Calculated properties

Calculations on Pd4Cu2InGa (space group I4/mmm, #139) with DFT (PBEsol) yield a reflectance at 589 nm of 62.10 %, a refractive index at 589 nm of 2.413, an extinction coefficient at 589 nm of 3.717 and an extinction coefficient at 193 nm of 1.710.

Measurements on unstrained C24H56BiI9N4 (P-1) find an optical gap of 1.58 eV (absorption onset). With HISS, we obtain for C24H56BiI9N4 (space group P-1) (+3% uniaxial strain along [010], other dimensions held) a theoretical band gap of 3.17 eV.

With rVV10, we obtain for C3H9ClPb (space group P2_1/m, #11) a volume of 11.6 Å³/atom.

With r²SCAN+D3(BJ), we obtain for Hf2ZrSnS8 (space group P1, #1) (under an applied pressure of 1 GPa) a longest distance from Zr to its first shell of neighbours of 2.620 Å and a change in volume of -2.974 %.

With HSE06 hybrid DFT, we obtain for MnWB (space group P4/mbm, #127) (remark: doubtful) a net moment of 1.28 μB/atom.

Calculations on Pb2HfTiO6 (space group Fm-3m) with QSGW (remark: doubtful: the step to a band edge, which was taken from another method's bands, may not hold here) yield a theoretical band gap of 4.04 eV.

With HSE06 hybrid DFT, we obtain for La2NiPtO6 (space group C2/m) (spins 120° spiral) a net moment of 0.00 μB/atom.

Calculations on CrFe6Ge6 (space group P6/mmm, #191) with PET-OMat-S (machine-learned potential) yield a bulk modulus of 128 GPa.